Simulation summary

La$_{3}$Ag$_{2}$NiGa$_{2}$Sn (space group Cm)
functional: HSE06
remark: doubtful: it includes the strain energy of another functional's geometry
energy relative to the Amm2 order: 3.151 meV/atom

lithium copper zirconium telluride LiCu$_{3}$ZrTe$_{4}$ (space group P$\bar{4}$3m)
functional: PBEsol
volume: 25.2 Å³/atom

ordered RbTe$_{0.75}$Se$_{0.25}$ (space group Pm)
functional: revTPSS
calculated band gap: 1.04 eV

Cr$_{6}$RuPd intermetallic (space group Pm$\bar{3}$)
functional: r2SCAN
volume: 12.3 Å³/atom

Hf5Mn4Cu (space group P4/mmm)
functional: HISS
remark: doubtful: it relaxed to a cell whose proportions differ from the given one's by over 8%
volume: 17.9 Å³/atom

CeAuOS (space group Cmme), +5.4% shear deformation between [010] and [001]
functional: r2SCAN
density of states within about 0.2 eV of the Fermi level: 1.828 states/eV per atom
spin polarisation near the Fermi level: 85.43 %
largest spin moment on one atom: 0.718 μB

magnesium lanthanum chromium oxide MgLa$_{2}$CrO$_{6}$ (space group R$\bar{3}$)
functional: SCAN
calculated band gap: 0.00 eV

thallium zinc tin selenide Tl$_{2}$ZnSnSe$_{4}$ (space group I$\bar{4}$2m)
functional: AM05
volume: 26.6 Å³/atom

D019 Mn$_{3}$Ge, uniaxial strain ∥ [0001]: +1.5%, transverse dimensions constant
functional: r2SCAN
mean distance to the nearest neighbour: 2.704 Å
shortest distance from Mn to its first shell of neighbours: 2.700 Å
longest distance from Mn to its first shell of neighbours: 2.762 Å

Cd$_{3}$SnSe$_{2}$Te$_{2}$ (space group R3m)
functional: PBEsol
calculated band gap: 0.00 eV

IrAsTe (space group Pca2$_{1}$), -1.5% uniaxial deformation along [010]
functional: HSE06
calculated smallest direct gap: 1.874 eV
median energy of the optical transitions: 4.649 eV
energy relative to the unstrained cell: 4.436 meV/atom
uniaxial stress, positive in tension: -4.847 GPa

C$_{28}$H$_{20}$N$_{2}$O$_{4}$ (space group C2/c)
functional: PET-OMat-S+D3(BJ) (machine-learned potential)
volume: 9.4 Å³/atom
lab value: volume 9.51 Å³/atom (123 K, diffraction)

Au$_{3}$PSe$_{4}$ (space group I$\bar{4}$2m)
functional: vdW-DF3-opt1
remark: without LO-TO splitting
highest zone-center phonon frequency: 309 cm-1

ScTiNi intermetallic (space group Pnma)
functional: HSE12s
volume: 16.7 Å³/atom

AsOFCl$_{2}$ (space group P2$_{1}$/c)
functional: r²SCAN+D3(BJ)
mean distance from the As site to its 2 nearest neighbours: 1.665 Å

ordered PbTe$_{0.5}$Se$_{0.5}$ (space group P4/mmm)
functional: PET-MAD-S 1.6 (machine-learned potential)
volume: 29.3 Å³/atom

δ-Pd$_{2}$Al$_{3}$, +2.25% shear deformation between [0001] and [11$\bar{2}$0]
functional: revTPSS
density of states within about 0.2 eV of the Fermi level: 0.239 states/eV per atom

calcium magnesium nickel selenide CaMg$_{2}$NiSe$_{4}$ (space group Fmmm)
functional: r2SCAN
largest spin moment on one atom: 1.317 μB

potassium sodium uranium fluoride K$_{2}$NaUF$_{6}$ (space group Fm$\bar{3}$m)
functional: PBEsol
net magnetic moment: 0.28 μB/atom

Ti5CuNi2 (space group P42/mmc)
functional: PBEsol
volume: 13.9 Å³/atom

Lu2Ge2O5 (space group P-3m1)
functional: LDA
volume: 13.5 Å³/atom

CuAlSiTe4 (space group I-4)
functional: HSE06
calculated smallest direct gap: 2.224 eV

Ti$_{2}$Cu$_{3}$ intermetallic (space group I4/mmm), -0.5% (001) biaxial strain
functional: optB88-vdW
net magnetic moment: 0.17 μB/atom

V5CuCo4 (space group P4/mmm)
functional: AM05
density of states within about 0.2 eV of the Fermi level: 1.155 states/eV per atom

β-InSe (space group P63/mmc), at 2 GPa
functional: HSE06+D3
change in volume: -7.261 %

TiNbPd$_{4}$ intermetallic (space group C2/m), in the TiVPd$_{4}$ lattice
functional: r2SCAN
elastic Debye temperature: 344.8 K

lithium iron phosphide Li$_{4}$FeP$_{2}$ (space group Immm)
functional: PBEsol
density of states within about 0.2 eV of the Fermi level: 0.514 states/eV per atom
spin polarisation near the Fermi level: -35.87 %
magnetocrystalline anisotropy per volume (positive for an easy axis): 1.097 MJ/m³
orbital moment of the most magnetic element: 0.144 μB
shear modulus (Hill average): 7.74 GPa
Young's modulus (Hill average): 19.90 GPa

RhSn$_{2}$ intermetallic (space group Cmce), +1% uniaxial deformation along [100]
functional: HSE06
energy relative to the unstrained cell: 0.895 meV/atom
uniaxial stress, positive in tension: 1.524 GPa

MgIrLi$_{2}$ intermetallic (space group I4/mmm)
functional: optB86b-vdW
volume: 14.6 Å³/atom

AlTeF (space group P$\bar{1}$)
functional: vdW-DF
hole mass (harmonic mean over directions): 0.606 m_e

NbCrIr6 (space group P4/mmm)
functional: EV93
net magnetic moment: 0.18 μB/atom

ordered Ta$_{0.625}$Nb$_{0.375}$ (space group P4/mmm), +1.5% (001) biaxial strain
functional: SCAN
density of states within about 0.2 eV of the Fermi level: 1.487 states/eV per atom